Relaxed structures from a DFT study of Au on Cd's site in CdS (F-43m)

They can include metastable forms and reference structures, such as a clean host or a free molecule. Learned potentials proposed many of the starting structures, and made any amorphous part.

A periodic cell (AuCd63S64, atomic moments summing to 0.7 μB), relaxed in r2SCAN:
128
Lattice="-11.755 0 11.755 0 11.755 11.755 -11.755 11.755 0" pbc="T T T"
Cd -5.884 5.886 0.001
Cd -8.839 8.822 0.024
Cd -2.942 5.881 2.939
Cd -11.723 8.812 2.934
Cd -5.886 8.821 2.94
Cd -14.622 11.756 2.873
Cd -8.802 5.856 2.95
S -4.405 4.397 4.405
S -7.343 7.336 4.412
S -10.275 10.285 4.408
S -13.206 13.221 4.392
Cd -11.751 5.887 5.871
Cd -5.878 5.865 5.877
Cd -0.005 5.886 5.884
Cd -14.687 8.828 5.872
Cd -8.809 8.819 5.876
Cd -2.946 8.819 5.879
Cd -11.747 11.755 5.873
Cd -14.691 14.678 5.865
S -10.281 7.347 7.345
S -4.412 7.336 7.343
S -13.218 10.287 7.348
S -7.343 10.283 7.348
S -16.165 13.215 7.348
S -10.281 13.222 7.345
S -13.226 16.147 7.337
S -7.35 4.397 7.35
Cd -11.771 2.96 8.826
Cd -14.698 5.893 8.812
Cd -8.814 5.881 8.816
Cd -2.954 5.855 8.803
Cd -17.641 8.829 8.824
Cd -11.752 8.817 8.816
Cd -5.87 8.821 8.814
Cd -0.032 8.812 8.822
Cd -14.692 11.753 8.819
Cd -8.813 11.755 8.814
Cd -17.65 14.676 8.822
Cd -11.755 14.688 8.813
Cd -8.82 17.634 8.82
S -10.284 4.417 10.286
S -13.224 7.349 10.286
S -7.342 7.349 10.283
S -16.164 10.287 10.293
S -10.284 10.285 10.285
S -4.397 10.287 10.278
S -19.128 13.22 10.305
S -13.223 13.22 10.287
S -7.342 13.221 10.283
S -16.175 16.145 10.286
S -10.283 16.151 10.284
S -13.232 19.066 10.278
Cd -14.669 2.951 11.732
Cd -2.915 8.823 11.73
Cd -5.868 11.755 11.747
Au -11.759 0.039 11.754
Cd -8.841 2.95 11.779
Cd -11.755 5.882 11.755
Cd -5.871 5.887 11.753
Cd -14.695 8.817 11.758
Cd -8.816 8.818 11.752
Cd -17.642 11.754 11.763
Cd -11.755 11.753 11.755
Cd -14.698 14.688 11.756
Cd -8.813 14.688 11.754
Cd -11.756 17.618 11.755
S -13.12 22.026 13.145
S -13.224 4.416 13.226
S -16.167 7.348 13.228
S -10.285 7.35 13.225
S -19.113 10.287 13.233
S -13.226 10.285 13.226
S -7.345 10.287 13.218
S -22.066 13.218 13.219
S -16.168 13.221 13.228
S -10.286 13.22 13.223
S -4.382 13.22 13.205
S -7.335 16.146 13.225
S -19.098 16.173 13.226
S -13.227 16.151 13.227
S -16.146 19.117 13.219
S -10.278 19.066 13.232
Cd -11.738 2.958 14.684
Cd -8.812 5.893 14.698
Cd -11.759 8.817 14.693
Cd -5.869 8.829 14.686
Cd -20.59 11.784 14.682
Cd -14.697 11.755 14.695
Cd -8.819 11.753 14.691
Cd -17.635 14.698 14.697
Cd -11.756 14.688 14.697
Cd -5.861 14.676 14.687
Cd -14.69 17.635 14.69
S -16.127 22.062 16.129
S -13.228 7.347 16.165
S -16.167 10.283 16.162
S -10.291 10.287 16.163
S -19.099 13.226 16.167
S -13.229 13.222 16.166
S -7.344 13.215 16.162
S -10.284 16.148 16.173
S -22.036 16.177 16.172
S -16.163 16.17 16.163
S -19.095 19.122 16.168
S -13.222 19.112 16.152
Cd -8.823 8.828 17.638
Cd -17.632 11.76 17.633
Cd -11.763 11.755 17.637
Cd -20.567 14.698 17.632
Cd -14.697 14.699 17.633
Cd -8.819 14.679 17.644
Cd -17.633 17.64 17.633
Cd -17.633 23.5 17.632
S -13.235 10.284 19.102
S -16.165 13.226 19.099
S -10.303 13.222 19.118
S -19.101 16.169 19.104
S -13.228 16.177 19.094
S -22.043 19.111 19.113
S -16.169 19.122 19.098
S -19.137 22.062 19.137
Cd -14.674 11.784 20.583
Cd -8.889 11.755 20.637
Cd -17.629 14.698 20.568
S -13.198 13.22 22.046
S -16.165 16.173 22.039
S -19.118 19.116 22.047
S -22.144 22.026 22.122

A periodic cell (AuCd63S64, charge +2, atomic moments summing to 0.7 μB), relaxed in r2SCAN with forces of up to 0.13 eV/Å left:
128
Lattice="-11.755 0 11.755 0 11.755 11.755 -11.755 11.755 0" pbc="T T T"
Cd -3.075 3.153 0.322
Cd -8.875 11.641 2.853
Cd -2.977 5.952 2.981
Cd -14.693 11.801 2.991
Cd -0.056 3.065 3.072
S -4.41 4.402 4.391
S -7.351 7.346 4.39
S -10.333 10.274 4.372
S -13.217 13.245 4.425
Cd -8.821 8.826 5.845
Cd -2.961 2.952 5.894
Cd -5.882 5.879 5.86
Cd -0.01 5.869 5.881
Cd -14.682 8.798 5.89
Cd -17.605 11.727 5.891
Cd -11.759 11.753 5.888
Cd -8.813 14.672 5.877
S -7.348 4.407 7.338
S -10.289 7.359 7.325
S -4.413 7.352 7.336
S -13.224 10.284 7.339
S -7.348 10.295 7.317
S -16.156 13.214 7.345
S -10.288 13.218 7.335
S -13.225 16.155 7.34
Cd -3.297 11.383 8.449
Cd -11.393 3.142 8.699
Cd -5.853 2.951 8.789
Cd -2.963 5.849 8.791
Cd -14.659 5.89 8.825
Cd -8.747 5.971 8.768
Cd -17.613 8.796 8.817
Cd -11.742 8.842 8.803
Cd -5.916 8.8 8.789
Cd -8.834 11.745 8.799
Cd -20.5 11.797 8.812
Cd -14.686 11.753 8.818
Cd -11.764 14.68 8.809
Cd -5.895 14.658 8.833
Cd -8.801 17.568 8.793
Cd -11.757 20.442 8.769
S -10.202 4.539 10.332
S -13.221 7.375 10.274
S -7.326 7.368 10.312
S -4.422 10.247 10.319
S -16.162 10.28 10.276
S -10.278 10.285 10.286
S -19.075 13.249 10.291
S -13.221 13.215 10.283
S -7.365 13.208 10.278
S -10.284 16.137 10.272
S -16.164 16.153 10.285
S -13.232 19.049 10.273
S -11.772 1.308 11.66
Cd -8.651 3.083 11.705
Cd -5.933 11.746 11.739
Cd -17.605 11.757 11.741
Cd -14.688 14.684 11.746
Cd -17.609 17.633 11.746
Cd -11.754 17.585 11.748
Cd -5.843 17.571 11.738
Cd -8.752 20.429 11.737
Cd -14.726 20.454 11.75
Au -11.767 22.357 11.725
Cd -11.737 6 11.762
Cd -14.699 8.833 11.754
Cd -8.807 8.846 11.761
Cd -11.754 11.758 11.752
Cd -8.834 14.682 11.757
S -22.131 13.464 13.117
S -16.178 7.34 13.196
S -19.119 10.264 13.156
S -13.219 10.279 13.22
S -7.324 10.277 13.244
S -16.161 13.218 13.219
S -10.278 13.205 13.23
S -4.415 13.18 13.221
S -13.225 16.14 13.226
S -7.329 16.131 13.212
S -10.278 19.045 13.221
S -13.176 4.523 13.272
S -10.254 7.383 13.253
S -19.052 16.21 13.285
S -16.172 19.057 13.263
S -13.346 21.888 13.352
Cd -8.786 5.938 14.722
Cd -17.646 8.814 14.669
Cd -11.749 8.844 14.7
Cd -14.695 11.746 14.669
Cd -8.812 11.746 14.694
Cd -17.601 14.677 14.706
Cd -11.742 14.688 14.681
Cd -5.897 14.676 14.712
Cd -14.694 17.584 14.708
Cd -8.798 17.595 14.699
Cd -11.754 20.435 14.748
Cd -17.609 20.571 14.712
S -19.216 13.209 16.033
S -16.179 10.286 16.143
S -13.219 13.208 16.142
S -13.203 7.357 16.168
S -10.262 10.274 16.18
S -7.324 13.184 16.172
S -16.149 16.119 16.2
S -10.278 16.134 16.176
S -21.991 16.199 16.185
S -13.239 19.015 16.22
S -19.061 19.113 16.199
S -16.13 22.03 16.171
Cd -17.731 11.766 17.512
Cd -14.713 8.796 17.589
Cd -11.757 11.75 17.576
Cd -14.647 14.667 17.623
Cd -8.777 14.677 17.605
Cd -17.612 17.618 17.645
Cd -11.741 17.579 17.668
Cd -20.547 20.573 17.65
S -16.215 13.212 19.033
S -13.182 10.245 19.078
S -10.266 13.18 19.086
S -19.069 16.111 19.086
S -22.002 19.047 19.072
S -16.139 19.07 19.115
S -19.08 22.028 19.121
S -13.197 16.074 19.184
S -21.902 21.875 21.897
S -16.084 16.078 22.025
S -19.046 19.007 22

A periodic cell (AuCd26S27, charge -1), relaxed in r2SCAN with forces of up to 0.16 eV/Å left:
54
Lattice="-8.8163 0 8.8163 0 8.8163 8.8163 -8.8163 8.8163 0" pbc="T T T"
Cd -5.884 8.809 2.935
Cd -8.804 11.735 2.932
S -4.406 4.404 4.406
S -7.356 7.326 4.403
S -10.297 10.272 4.401
Cd -5.88 5.887 5.878
Cd -8.814 8.821 5.862
Cd -2.937 8.809 5.883
Cd -11.744 11.759 5.878
S -7.342 4.403 7.344
S -10.285 7.342 7.344
S -13.22 10.283 7.34
S -4.403 7.326 7.357
S -7.35 10.278 7.35
S -10.293 13.231 7.354
Au -8.502 0.44 8.49
Cd -8.814 5.878 8.81
Cd -11.756 8.825 8.813
Cd -5.865 8.82 8.814
Cd -14.699 11.748 8.827
Cd -2.938 11.741 8.808
Cd -8.815 11.777 8.814
Cd -11.698 14.755 8.889
S -10.204 16.25 10.203
S -10.277 4.391 10.281
S -13.218 7.335 10.281
S -7.345 7.34 10.286
S -16.133 10.289 10.305
S -10.286 10.289 10.287
S -4.402 10.272 10.299
S -13.216 13.229 10.282
S -7.354 13.232 10.294
Cd -11.745 5.875 11.748
Cd -5.881 11.759 11.743
Cd -8.891 14.755 11.697
Cd -11.701 17.564 11.699
Cd -8.814 8.825 11.755
Cd -11.767 11.768 11.767
Cd -14.689 14.688 11.762
S -10.277 7.336 13.221
S -13.229 10.272 13.229
S -7.339 10.282 13.222
S -16.171 13.224 13.233
S -10.28 13.228 13.218
S -13.217 16.162 13.218
Cd -8.826 11.747 14.7
Cd -14.693 11.762 14.692
Cd -17.615 14.722 14.728
Cd -11.763 14.687 14.687
Cd -14.706 17.613 14.706
S -10.312 10.295 16.133
S -13.234 13.225 16.172
S -16.175 16.194 16.176
Cd -14.729 14.723 17.616

A periodic cell (AuCd26S27, charge -1), relaxed in r2SCAN with forces of up to 0.14 eV/Å left:
54
Lattice="-8.8163 0 8.8163 0 8.8163 8.8163 -8.8163 8.8163 0" pbc="T T T"
Cd -2.993 2.997 0.078
Cd -5.874 5.883 0.091
S -4.434 4.421 4.408
S -7.379 7.355 4.382
S -10.312 10.294 4.382
Cd -5.867 0.019 5.848
Cd -8.83 2.991 5.842
Cd -8.849 8.829 5.842
Cd -2.951 2.951 5.864
Cd -5.913 5.915 5.865
Cd -0.016 5.876 5.87
Cd -2.979 8.846 5.872
S -7.357 4.424 7.342
S -10.318 7.352 7.33
S -4.431 7.353 7.341
S -13.246 10.31 7.34
S -7.383 10.292 7.33
S -10.322 13.24 7.343
Cd -8.85 5.889 8.799
Cd -11.791 8.835 8.8
Cd -5.899 8.838 8.796
Cd -8.847 11.784 8.8
Cd -2.926 5.947 8.866
Cd -14.782 11.714 8.87
S -16.312 10.177 10.125
S -10.249 16.247 10.177
S -10.294 4.435 10.322
S -13.238 7.387 10.324
S -7.371 7.352 10.27
S -10.319 10.299 10.275
S -4.443 10.278 10.303
S -13.26 13.226 10.251
S -7.399 13.231 10.306
Cd -5.897 5.878 11.742
Cd -8.844 8.837 11.736
Cd -14.824 8.914 11.682
Cd -17.591 11.676 11.666
Cd -11.807 11.784 11.749
Cd -8.921 14.797 11.683
Cd -11.705 17.588 11.679
Cd -11.772 5.918 11.776
Cd -5.91 11.776 11.752
S -10.298 7.367 13.236
S -13.28 10.287 13.196
S -7.365 10.292 13.206
S -16.201 13.205 13.184
S -10.316 13.255 13.186
S -13.231 16.17 13.179
Cd -14.721 11.779 14.673
Cd -11.799 14.702 14.67
S -10.426 10.438 16.097
S -16.063 16.071 16.107
S -13.263 13.237 16.17
Au -8.778 8.912 16.678

A periodic cell (AuCd26S27, charge +3), relaxed in HSE06:
54
Lattice="-8.8163 0 8.8163 0 8.8163 8.8163 -8.8163 8.8163 0" pbc="T T T"
Cd -3.297 3.225 0.265
Cd -2.988 5.878 2.892
Cd -5.851 8.686 2.875
Cd -0.16 3.007 2.975
Cd -3.099 0.08 3.067
S -4.449 4.402 4.36
S -7.378 7.355 4.367
S -10.315 10.275 4.395
Cd -3.333 8.517 5.497
Cd -8.511 3.255 5.6
Cd -2.957 2.969 5.82
Cd -0.119 5.78 5.785
Cd -5.897 5.897 5.824
Cd -5.892 0.132 5.939
Cd -11.794 5.923 5.889
Cd -8.846 8.817 5.859
Cd -5.992 11.724 5.851
S -10.298 7.343 7.314
S -4.468 7.362 7.342
S -13.177 10.316 7.346
S -7.421 10.289 7.326
S -10.342 13.222 7.337
S -7.311 4.437 7.386
S -8.053 1.145 8.471
Cd -5.58 3.163 8.72
Cd -2.994 5.88 8.749
Cd -8.836 5.946 8.79
Cd -11.737 8.81 8.783
Cd -5.994 8.836 8.777
Cd -8.877 11.756 8.797
Cd -5.924 14.61 8.811
Au -8.883 16.673 8.855
S -10.312 4.428 10.228
S -13.252 7.306 10.182
S -7.383 7.356 10.281
S -4.474 10.242 10.264
S -10.324 10.281 10.264
S -16.093 10.491 10.264
S -7.406 13.193 10.283
S -13.173 13.328 10.377
S -10.429 16.094 10.421
Cd -8.867 8.835 11.693
Cd -11.742 11.736 11.727
Cd -5.926 11.734 11.736
Cd -5.935 5.946 11.78
Cd -8.829 14.636 11.803
S -13.338 10.308 13.121
S -10.321 7.337 13.172
S -7.391 10.255 13.213
S -16.212 13.208 13.176
S -10.35 13.204 13.262
S -13.316 16.185 13.302
S -13.295 13.194 16.085
S -16.182 16.067 16.054

A periodic cell (AuCd26S27, charge +2, net moment 1 μB), relaxed in HSE06:
54
Lattice="-8.8163 0 8.8163 0 8.8163 8.8163 -8.8163 8.8163 0" pbc="T T T"
Cd -3.1 3.116 0.27
Cd -6.032 8.703 2.743
Cd -2.969 0.057 3.002
Cd -0.121 3.055 3.028
S -4.444 4.446 4.379
S -7.417 7.357 4.356
S -10.321 10.324 4.422
Cd -3.353 8.531 5.446
Cd -8.476 3.14 5.758
Cd -0.059 5.823 5.818
Cd -5.882 5.968 5.83
Cd -5.943 11.707 5.828
Cd -5.841 0.065 5.87
Cd -2.986 2.987 5.866
Cd -11.756 5.88 5.886
Cd -8.857 8.841 5.856
S -10.32 7.372 7.32
S -13.241 10.328 7.347
S -7.397 10.294 7.322
S -10.331 13.239 7.333
S -7.296 4.542 7.389
S -4.418 7.398 7.355
S -8.831 1.309 8.655
Cd -5.845 14.551 8.741
Cd -5.757 3.092 8.767
Cd -2.987 5.867 8.801
Cd -8.832 6.006 8.803
Cd -11.781 8.845 8.784
Cd -5.952 8.863 8.789
Cd -8.857 11.777 8.786
Au -8.832 16.493 8.786
S -13.278 7.316 10.181
S -10.318 10.296 10.249
S -16.296 10.543 10.159
S -10.274 4.498 10.277
S -7.345 7.381 10.299
S -4.433 10.245 10.288
S -7.367 13.2 10.271
S -13.215 13.269 10.348
S -10.41 16.051 10.423
Cd -11.808 5.922 11.717
Cd -8.852 8.862 11.693
Cd -11.745 11.75 11.732
Cd -5.892 11.765 11.735
Cd -5.889 5.943 11.778
Cd -8.862 14.588 11.808
S -13.405 10.268 13.016
S -10.289 7.362 13.182
S -7.346 10.253 13.2
S -16.156 13.231 13.2
S -10.299 13.104 13.322
S -13.216 16.165 13.257
S -16.046 16.006 16.003
S -13.166 13.078 16.091

A periodic cell (AuCd26S27, net moment 1 μB), relaxed in HSE06 with forces of up to 0.11 eV/Å left:
54
Lattice="-8.8163 0 8.8163 0 8.8163 8.8163 -8.8163 8.8163 0" pbc="T T T"
Cd -5.892 5.875 0.03
Cd -2.883 0.003 2.888
Cd -8.777 5.868 2.936
Cd -2.951 5.88 2.941
S -4.407 4.388 4.409
S -7.334 7.341 4.41
S -10.271 10.274 4.397
Cd -8.828 2.965 5.88
Cd -11.763 5.902 5.872
Cd -5.865 5.88 5.874
Cd -0.039 5.868 5.88
Cd -8.809 8.813 5.875
Cd -11.773 11.722 5.866
S -7.341 4.416 7.345
S -10.285 7.348 7.349
S -4.396 7.343 7.34
S -7.338 10.277 7.343
S -10.296 13.179 7.337
S -13.245 10.272 7.363
Au -8.818 0.04 8.816
Cd -11.741 2.958 8.798
Cd -5.89 2.957 8.835
Cd -8.816 5.881 8.816
Cd -2.923 5.874 8.786
Cd -11.762 8.814 8.823
Cd -5.871 8.813 8.809
Cd -8.817 11.742 8.816
S -10.185 16.145 10.206
S -10.288 4.416 10.29
S -13.233 7.344 10.295
S -7.346 7.348 10.286
S -16.175 10.29 10.29
S -10.293 10.277 10.292
S -4.386 10.272 10.27
S -13.212 13.244 10.288
S -7.335 13.179 10.295
Cd -14.71 8.843 11.745
Cd -8.803 2.964 11.754
Cd -5.87 5.902 11.76
Cd -8.824 8.814 11.758
Cd -5.859 11.723 11.765
Cd -11.76 11.762 11.759
S -10.297 7.34 13.224
S -13.222 10.287 13.226
S -7.359 10.275 13.236
S -16.155 13.245 13.237
S -10.29 13.245 13.215
S -13.223 16.208 13.226
Cd -11.738 8.843 14.704
Cd -5.935 8.819 14.744
Cd -14.688 11.761 14.691
S -10.271 10.29 16.162
S -13.234 13.244 16.163
S -16.261 16.144 16.246

A periodic cell (AuCd26S27, charge -1), relaxed in HSE06:
54
Lattice="-8.8163 0 8.8163 0 8.8163 8.8163 -8.8163 8.8163 0" pbc="T T T"
Cd -2.944 5.838 2.93
Cd -5.879 8.7 2.948
Cd -8.832 11.749 2.969
S -4.421 4.371 4.407
S -7.373 7.276 4.416
S -10.305 10.249 4.407
Cd -5.905 5.827 5.887
Cd -2.966 8.701 5.86
Cd -8.828 8.793 5.861
Cd -11.755 11.737 5.881
Cd -5.872 11.719 5.853
S -10.298 7.309 7.337
S -13.226 10.249 7.329
S -7.351 10.246 7.336
S -10.285 13.198 7.34
S -7.367 4.357 7.353
S -4.432 7.274 7.357
Au -8.853 0.971 8.829
Cd -8.829 5.852 8.813
Cd -11.773 8.792 8.809
Cd -5.878 8.793 8.809
Cd -14.676 11.732 8.81
Cd -8.821 11.742 8.807
Cd -2.988 11.754 8.812
Cd -11.685 14.721 8.869
S -10.237 16.221 10.217
S -10.294 4.37 10.279
S -13.222 7.282 10.267
S -7.352 7.31 10.283
S -10.289 10.244 10.277
S -4.424 10.253 10.289
S -13.202 13.204 10.28
S -7.354 13.201 10.27
S -16.057 10.335 10.41
Cd -5.899 11.738 11.738
Cd -8.889 14.725 11.665
Cd -11.719 17.559 11.697
Cd -8.824 8.792 11.76
Cd -11.774 11.715 11.753
Cd -14.686 14.66 11.752
S -10.279 7.282 13.21
S -13.232 10.206 13.215
S -7.342 10.25 13.213
S -16.159 13.212 13.243
S -10.299 13.206 13.182
S -13.225 16.138 13.205
Cd -8.827 11.739 14.653
Cd -11.771 14.664 14.665
Cd -14.73 17.552 14.714
Cd -17.569 14.728 14.762
S -10.428 10.343 16.034
S -13.261 13.215 16.14
S -16.214 16.224 16.199
Cd -14.776 14.73 17.554

A periodic cell (AuCd26S27, net moment 1 μB), relaxed in HSE06:
54
Lattice="-8.8163 0 8.8163 0 8.8163 8.8163 -8.8163 8.8163 0" pbc="T T T"
Cd -2.953 0.059 2.934
Cd -2.935 5.808 2.92
Cd -8.799 5.947 2.862
Cd -5.813 8.698 2.975
Cd -8.813 11.756 2.986
S -4.426 4.371 4.412
S -7.348 7.303 4.438
S -10.297 10.287 4.439
Cd -2.985 8.702 5.799
Cd -5.914 5.8 5.901
Cd -8.825 8.808 5.882
Cd -11.772 11.76 5.912
S -10.285 7.308 7.333
S -4.448 7.308 7.334
S -13.232 10.242 7.343
S -7.348 10.279 7.331
S -10.271 13.232 7.336
S -7.383 4.319 7.365
Cd -8.836 5.845 8.813
Cd -2.88 5.944 8.78
Cd -11.763 8.784 8.808
Cd -5.902 8.809 8.807
Cd -14.688 11.703 8.821
Cd -8.822 11.757 8.807
Cd -3 11.755 8.793
Au -8.994 0.556 8.98
S -13.187 13.229 10.237
S -10.215 16.352 10.197
S -10.283 4.333 10.269
S -13.207 7.272 10.266
S -7.354 7.309 10.265
S -10.28 10.251 10.263
S -4.452 10.287 10.278
S -7.351 13.234 10.258
S -16.127 10.21 10.399
Cd -8.827 8.784 11.744
Cd -11.738 11.75 11.718
Cd -14.672 14.684 11.726
Cd -5.926 11.761 11.753
S -10.279 7.272 13.194
S -7.359 10.245 13.213
S -13.205 10.261 13.191
S -16.138 13.226 13.216
S -10.257 13.233 13.165
S -13.204 16.16 13.183
Cd -11.749 14.685 14.649
Cd -14.684 11.737 14.667
Cd -8.842 11.709 14.661
Cd -17.558 14.738 14.731
Cd -14.726 17.566 14.705
S -10.409 10.216 16.111
S -13.232 13.227 16.123
S -16.212 16.231 16.197
Cd -14.747 14.738 17.542

A periodic cell (AuCd26S27, charge +1, net moment 2 μB), relaxed in HSE06 with forces of up to 0.10 eV/Å left:
54
Lattice="-8.8163 0 8.8163 0 8.8163 8.8163 -8.8163 8.8163 0" pbc="T T T"
Cd -5.883 2.963 2.931
Cd -2.919 5.829 2.921
Cd -8.786 5.908 2.943
Cd -2.95 0.06 2.954
Cd -5.818 8.748 3.001
Cd -8.816 11.736 2.954
S -4.405 4.394 4.411
S -7.337 7.327 4.446
S -10.278 10.28 4.43
Cd -2.998 8.759 5.816
Cd -5.865 0.059 5.864
Cd -2.93 2.964 5.889
Cd -5.891 5.829 5.901
Cd -11.747 5.885 5.885
Cd -8.812 8.815 5.9
Cd -5.888 11.762 5.885
S -4.434 7.333 7.343
S -7.367 4.347 7.368
S -10.279 7.332 7.353
S -13.206 10.278 7.355
S -7.348 10.288 7.351
S -10.273 13.243 7.359
Au -8.822 0.186 8.812
Cd -14.696 5.91 8.844
Cd -8.816 5.87 8.816
Cd -2.933 5.913 8.79
Cd -11.735 8.815 8.821
Cd -5.897 8.817 8.813
Cd -14.682 11.733 8.819
Cd -2.956 11.739 8.809
Cd -8.814 11.76 8.818
S -10.203 16.27 10.218
S -10.265 4.347 10.265
S -13.191 7.328 10.293
S -7.352 7.334 10.28
S -16.139 10.16 10.316
S -10.282 10.288 10.283
S -4.422 10.279 10.28
S -13.213 13.237 10.279
S -7.354 13.242 10.279
Cd -5.887 5.886 11.745
Cd -8.82 8.817 11.734
Cd -11.746 11.762 11.744
S -10.291 7.332 13.194
S -13.227 10.304 13.222
S -7.351 10.28 13.207
S -16.168 13.237 13.235
S -10.283 13.239 13.211
S -13.224 16.169 13.224
Cd -8.845 5.911 14.693
Cd -8.822 11.739 14.673
S -10.313 10.177 16.13
S -13.239 13.239 16.167
S -16.238 16.271 16.241

A periodic cell (AuCd26S27, charge +3), relaxed in DD-RSH-CAM with forces of up to 0.12 eV/Å left:
54
Lattice="-8.8163 0 8.8163 0 8.8163 8.8163 -8.8163 8.8163 0" pbc="T T T"
Cd -3.287 3.213 0.254
Cd -2.985 5.878 2.891
Cd -5.855 8.687 2.87
Cd -0.161 3.006 2.973
Cd -3.099 0.075 3.067
S -4.45 4.403 4.36
S -7.377 7.354 4.365
S -10.315 10.275 4.394
Cd -3.325 8.53 5.506
Cd -8.524 3.243 5.611
Cd -2.954 2.969 5.82
Cd -0.118 5.78 5.784
Cd -5.899 5.895 5.829
Cd -5.889 0.138 5.938
Cd -11.795 5.923 5.887
Cd -8.845 8.817 5.858
Cd -5.991 11.723 5.85
S -10.297 7.342 7.313
S -4.466 7.363 7.343
S -13.174 10.318 7.348
S -7.422 10.29 7.326
S -10.343 13.227 7.339
S -7.313 4.429 7.391
S -8.058 1.141 8.469
Cd -5.581 3.158 8.725
Cd -8.835 5.946 8.79
Cd -2.991 5.886 8.759
Cd -11.736 8.809 8.783
Cd -5.993 8.835 8.777
Cd -8.878 11.756 8.797
Cd -5.923 14.61 8.809
Au -8.873 16.666 8.848
S -10.311 4.428 10.224
S -13.251 7.305 10.182
S -7.383 7.356 10.281
S -4.473 10.241 10.263
S -10.324 10.281 10.264
S -16.1 10.485 10.252
S -7.407 13.198 10.285
S -13.173 13.329 10.379
S -10.429 16.109 10.423
Cd -8.867 8.833 11.692
Cd -11.742 11.737 11.728
Cd -5.927 11.73 11.735
Cd -5.933 5.946 11.78
Cd -8.838 14.641 11.801
S -13.341 10.308 13.117
S -10.32 7.34 13.175
S -7.394 10.254 13.214
S -16.212 13.206 13.173
S -10.351 13.203 13.264
S -13.321 16.187 13.307
S -13.295 13.194 16.083
S -16.177 16.076 16.05

A periodic cell (AuCd26S27, charge +2, net moment 1 μB), relaxed in DD-RSH-CAM:
54
Lattice="-8.8163 0 8.8163 0 8.8163 8.8163 -8.8163 8.8163 0" pbc="T T T"
Cd -3.072 3.081 0.259
Cd -6.043 8.69 2.728
Cd -2.969 0.058 3.003
Cd -0.126 3.05 3.018
S -4.444 4.453 4.38
S -7.42 7.358 4.356
S -10.323 10.33 4.425
Cd -3.355 8.538 5.44
Cd -8.485 3.111 5.807
Cd -0.055 5.822 5.811
Cd -5.879 5.975 5.832
Cd -5.945 11.701 5.821
Cd -5.833 0.067 5.87
Cd -2.983 2.999 5.871
Cd -11.755 5.872 5.889
Cd -8.858 8.844 5.856
S -10.32 7.372 7.318
S -13.236 10.336 7.349
S -7.401 10.299 7.324
S -10.332 13.254 7.338
S -7.289 4.552 7.396
S -4.415 7.411 7.358
S -8.858 1.315 8.638
Cd -5.833 14.535 8.73
Cd -5.753 3.097 8.77
Cd -2.989 5.88 8.813
Cd -8.83 6.012 8.807
Cd -11.777 8.847 8.783
Cd -5.953 8.868 8.791
Cd -8.861 11.783 8.787
Au -8.827 16.486 8.779
S -16.321 10.538 10.122
S -13.278 7.312 10.17
S -10.274 4.498 10.27
S -7.344 7.387 10.303
S -4.437 10.249 10.296
S -10.318 10.3 10.251
S -7.369 13.21 10.271
S -13.213 13.273 10.356
S -10.398 16.06 10.427
Cd -11.808 5.922 11.711
Cd -8.85 8.869 11.699
Cd -11.744 11.749 11.739
Cd -5.898 11.774 11.739
Cd -5.891 5.946 11.783
Cd -8.871 14.579 11.822
S -13.419 10.261 12.997
S -10.29 7.364 13.179
S -7.345 10.258 13.21
S -16.159 13.225 13.192
S -10.293 13.086 13.34
S -13.21 16.162 13.26
S -16.038 16 15.996
S -13.154 13.053 16.088

A periodic cell (AuCd26S27, net moment 1 μB), relaxed in DD-RSH-CAM with forces of up to 0.15 eV/Å left:
54
Lattice="-8.8163 0 8.8163 0 8.8163 8.8163 -8.8163 8.8163 0" pbc="T T T"
Cd -5.889 5.871 0.036
Cd -2.883 0.006 2.888
Cd -8.771 5.865 2.939
Cd -2.951 5.879 2.942
S -4.407 4.388 4.409
S -7.333 7.342 4.412
S -10.271 10.275 4.398
Cd -5.934 0.005 5.928
Cd -8.827 2.967 5.878
Cd -11.763 5.902 5.872
Cd -5.865 5.879 5.874
Cd -0.045 5.865 5.877
Cd -8.809 8.813 5.876
Cd -11.774 11.721 5.865
S -7.34 4.417 7.345
S -10.285 7.348 7.349
S -4.398 7.344 7.339
S -7.338 10.278 7.343
S -10.296 13.177 7.337
S -13.244 10.273 7.364
Au -8.818 0.032 8.816
Cd -11.742 2.96 8.798
Cd -5.889 2.959 8.835
Cd -8.816 5.88 8.816
Cd -2.927 5.871 8.78
Cd -11.761 8.813 8.823
Cd -5.871 8.813 8.809
Cd -8.817 11.739 8.816
S -10.185 16.138 10.205
S -10.288 4.417 10.291
S -13.232 7.345 10.296
S -7.346 7.348 10.285
S -16.17 10.297 10.295
S -10.293 10.277 10.292
S -4.387 10.274 10.269
S -13.211 13.246 10.289
S -7.335 13.177 10.295
Cd -14.708 8.843 11.746
Cd -8.804 2.965 11.755
Cd -5.87 5.902 11.76
Cd -8.823 8.814 11.757
Cd -5.859 11.722 11.766
Cd -11.76 11.761 11.759
S -10.298 7.341 13.222
S -13.222 10.287 13.226
S -7.36 10.276 13.236
S -16.155 13.247 13.238
S -10.291 13.247 13.213
S -13.223 16.21 13.226
Cd -11.739 8.842 14.703
Cd -14.688 11.761 14.691
S -10.276 10.297 16.157
S -13.235 13.246 16.162
S -16.261 16.137 16.246
